{"compound": "Pd3SnO5", "space_group": "P1", "method": "r2SCAN+rVV10", "atomic volume [Å³/atom]": 13.9}
{"compound": "ZnFeInO4", "space_group": "P-6m2", "method": "r2SCAN+U", "net spin moment [μB/atom]": 0.00}
{"compound": "NaNi3Al4O12", "space_group": "C2/m", "method": "r²SCAN", "mass density [g/cm3]": 3.98, "cohesive energy of the solid [eV per atom]": 5.33}
{"compound": "calcium monoselenide (CaSe)", "space_group": "P63/mmc", "method": "r²SCAN", "atomic volume [Å³/atom]": 26.5}
{"compound": "Ti2AuZnSb3", "space_group": "Cm", "method": "r²SCAN", "maximum atomic magnetic moment μ_max [Bohr magnetons]": 0.53, "saturation magnetization [T]": 0.00, "absolute DOS spin polarization at EF [%]": 0.00, "energy advantage of parallel spin alignment over the best alternative arrangement [meV per magnetic atom]": -18}
{"compound": "Ti5Si2O", "space_group": "C2/c", "method": "r²SCAN", "formation energy from the elements [eV per atom]": -1.20}
{"compound": "Sc2CF2", "space_group": "P-3m1", "method": "r2SCAN+rVV10", "mass density [g/cm3]": 3.83, "E_hull (compound itself excluded from the hull) [meV atom⁻¹]": -69, "cohesive energy of the solid [eV per atom]": 6.30}
{"compound": "Lu2HSe", "space_group": "P4/nmm", "method": "r²SCAN", "atomic volume [Å³/atom]": 19.0}
{"compound": "Ba7Ir6O19", "space_group": "C2/m", "system": "(001) surface", "method": "r²SCAN", "surface energy per unit area [J/m^2]": 0.59}
{"compound": "AgTiIO6", "space_group": "P312", "method": "r2SCAN+rVV10", "net spin moment [μB/atom]": 0.00}
{"compound": "LiScGeS4", "space_group": "P4122", "method": "G0W0 from r2SCAN, before the exciton", "computed G₀W₀ quasiparticle gap (excitonic effects neglected) [eV]": 2.40}
{"compound": "Sr2ZnTl2Sn", "space_group": "P3m1", "method": "r²SCAN", "E_hull (compound itself excluded from the hull) [meV atom⁻¹]": 55, "DOS at EF [per eV per atom]": 0.14}
{"compound": "Y2MnRh4B4", "space_group": "Fmmm", "method": "r²SCAN", "shear modulus μ [GPa]": 95, "elastic modulus (E) [GPa]": 241}
{"compound": "Ni3InP5", "space_group": "Pmn21", "method": "PET-MAD, harmonic, on a structure that the potential relaxed and DFT didn't", "lowest zone-center optical phonon frequency (MLIP, imaginary shown as negative) [cm-1]": 6, "highest Γ-point phonon frequency without LO-TO splitting (machine-learning potential) [cm-1]": 454, "lowest cell-doubling zone-boundary phonon frequency (MLIP, imaginary modes shown as negative) [cm-1]": -4, "maximum phonon frequency (machine-learning potential) [cm-1]": 461}
{"compound": "La3Ru7", "space_group": "R-3m", "method": "r²SCAN", "net spin moment [μB/atom]": 0.00}
{"compound": "CrMnIr4", "space_group": "Pmmn", "method": "PBEsol", "shear modulus μ [GPa]": 192, "elastic modulus (E) [GPa]": 478}
{"compound": "MgW2O6", "space_group": "C2/m", "method": "r2SCAN+U", "remark": "the magnetic order is undecided", "maximum atomic magnetic moment μ_max [Bohr magnetons]": 0.39, "saturation magnetization [T]": 0.21, "energy advantage of parallel spin alignment over the best alternative arrangement [meV per magnetic atom]": -0.1}
{"compound": "beta-Mn-type Mo3Re2C", "method": "r²SCAN", "net spin moment [μB/atom]": 0.00}
{"compound": "indium sesquitelluride (In2Te3)", "space_group": "R3m", "system": "non-spin-polarized", "method": "r2SCAN+rVV10", "mass density [g/cm3]": 5.90, "cohesive energy of the solid [eV per atom]": 2.95, "measured": "In2Te3 (F-43m): density = 5.75 g/cm³, cohesive energy = 2.72 eV per atom (heats of formation)"}
{"compound": "Th2AsON", "space_group": "I-4m2", "method": "r2SCAN+rVV10", "atomic volume [Å³/atom]": 19.4}
{"compound": "FePd2", "space_group": "I4/mmm", "method": "r²SCAN", "mass density [g/cm3]": 10.51, "E_hull (compound itself excluded from the hull) [meV atom⁻¹]": -8, "cohesive energy of the solid [eV per atom]": 4.45, "DOS at EF [per eV per atom]": 0.58}
{"compound": "NbPSe", "space_group": "Immm", "method": "r²SCAN", "atomic volume [Å³/atom]": 17.6, "measured": "volume = 17.15 Å³/atom (diffraction)"}
{"compound": "Li3PbTe", "space_group": "R-3m", "method": "HSE06 with spin-orbit coupling", "difference between the direct and fundamental band gaps (HSE06+SOC) [eV]": 0.02, "decrease in the HSE06 bandgap on including SOC [eV]": 0.18, "HSE06 band gap without SOC [eV]": 0.28}
{"compound": "perovskite gadolinium scandium oxide", "method": "r²SCAN", "atomic volume [Å³/atom]": 12.5, "measured": "volume = 12.47 Å³/atom (diffraction)"}